Computed values

Calculations on Ca substituting for Ba in Ba2ZrRuO6 (P4/mmm) (1 in 8) with r²SCAN (remark: doubtful: the result may have an error that comes from the set-up or the analysis) yield an average distance from the impurity site to the 12 nearest atoms of 2.880 Å. Calculations on rhombohedral ordered Sn0.5Ge2.5N4 (R-3m, #166) with PBEsol yield a unit-cell parameter a of 5.907 Å and a unit cell dimension c of 14.60 Å. With PBEsol, we obtain for tetragonal HfVO4 (I-4m2, #119) a volume per atom of 12.2 A^3/atom. With r²SCAN, we obtain for a freestanding sheet of HfSn3S6Se2 an alloy formation energy referenced to the corresponding Sn2S3Se and Hf2S3Se sheets of 42.83 meV/atom. With HSE06@PBE, we obtain for an orthorhombic KNaTe(001) slab (Pnma, #62) (13.9 Å thick) a VBM depth below vacuum of 4.01 eV. Calculations on a sheet of ZrTe2 (P-3m1) (2 layers) with PBE+D3(BJ) yield an avg. NN distance rNN of 2.885 Å, a distance between the outermost atomic planes of 10.25 Å and a mean interlayer spacing ⟨d⟩ of 6.585 Å. With PBE, we obtain for an orthorhombic Pb2TiSnO6(010) slab (Amm2, #38) (8.0 Å thick) an avg. NN distance rNN of 2.023 Å, a slab thickness d between the centres of the outermost atoms of 7.969 Å and a shortest interatomic distance of 1.785 Å. Calculations on a rh-In2O3(0001) slab (4.9 Å thick) with HSE06@PBE yield an electron affinity of 4.06 eV. As measured, In2O3 (Ia-3) has an electron affinity of 4.5 eV. Calculations on a neutral Ge vacancy in SiGe (P3m1) (36-atom cell, Si-rich) with PET-OMat-S (machine-learned potential) yield an energy of formation of 3.54 eV. With PBEsol, we obtain for a neutral vanadium vacancy (Vac_V) in orthorhombic TaVO5 (Pnma, #62) (28-site supercell) a net μ_spin per cell of 3 Bohr magnetons. With revPBE+D3, we obtain for As substituting for P (As_P) in zincblende InP (F-43m, #216) (on 1 of 16 sublattice sites) a calculated largest spacing between adjacent energy levels near the Fermi level of 0.440 eV and a calculated E_gap (HOMO-LUMO) of 0.440 eV. In the lab, undoped InP (zincblende, F-43m) shows a band gap of 1.34 eV (300 K, direct). With LDA, we obtain for a sheet of Ga2TeSe (R3m) (2 layers) an average electron effective mass of 0.13 m0. Calculations on a freestanding sheet of hexagonal BN (P-6m2, #187) (thickness 1 layer) with SCAN (remark: doubtful: it includes the strain energy of another functional's geometry) yield a formation energy per atom of -1.43 eV atom⁻¹. Calculations on a rhombohedral ordered In0.6Ga0.4P0.6As0.4(11-20) slab (R3m, #160) (6.1 Å thick) with r²SCAN (remark: doubtful: it includes the strain energy of another functional's geometry) yield a surface energy γ of 0.70 J/m². With r2SCAN+rVV10, we obtain for the (001) surface of CrMnAlSb (P21) (9.9 Å film) (remark: doubtful: it includes the strain energy of another functional's geometry) a surface energy γ of 0.77 J/m². With PET-MAD-S 1.6 (machine-learned potential), we obtain for monoclinic AgAu4In5 (Pm, #6) a volume per atom of 22.1 A^3/atom. Calculations on a neutral As-on-P antisite defect (As_P) (site 3 of 3) in tetragonal Al6P5As (P-4m2, #115) (48-atom host supercell, chemical potentials taken from the elemental phases) with PBE (remark: doubtful: it includes the strain energy of another functional's geometry) yield an energy of formation of 0.39 eV. With PET-MAD-S 1.6 (machine-learned potential), we obtain for a neutral Mg vacancy (V_Mg) in tetragonal ordered Mg0.5Cd0.25Zn0.25O (P4/mmm, #123) (32-atom host supercell, chemical potentials taken from the elemental phases) an energy of formation of 6.45 eV. Calculations on monoclinic GeSiN2O (Cm, #8) with PBE yield an ε∞ (isotropic average) of 3.734 and a mean long-wavelength refractive index of 1.932. Calculations on an orthorhombic WMnCo2P2(100) slab (Pmn21, #31) (7.1 Å thick) with PBEsol yield a D(E) averaged from about 0.2 eV below to about 0.2 eV above EF of 0.904 states/eV per atom, a spin polarization P close to the Fermi level of -5.22 % and a max. atomic spin moment ms of 2.850 Bohr magnetons. With PBEsol, we obtain for the (001) surface of MnP (Pnma) (8.7 Å film) a D(E) averaged from about 0.2 eV below to about 0.2 eV above EF of 0.742 states/eV per atom, a spin polarization P close to the Fermi level of -17.01 % and a max. atomic spin moment ms of 2.041 Bohr magnetons. With PET-OMat-S+D3(BJ) (machine-learned potential), we obtain for monoclinic ordered W0.5Mo0.5S1.25Te0.75 (Cm, #8) a compression modulus of 47 GPa. Calculations on a freestanding sheet of tetragonal CdCl2 (P-4m2, #115) (2L) with r2SCAN+rVV10 yield a hole conductivity effective mass (directional harmonic mean) of 1.345 m0. With WC, we obtain for O substituting for N (site 1 of 4) in InGa3N4 (P3m1) (6.25% O) a calculated largest spacing between adjacent energy levels near the Fermi level of 0.320 eV and a calculated E_gap (HOMO-LUMO) of 0.000 eV. Experiment gives InGa3N4 (alloy, P63mc) a band gap of 2.55 eV (film, 105 nm, 295 K, optical transmission).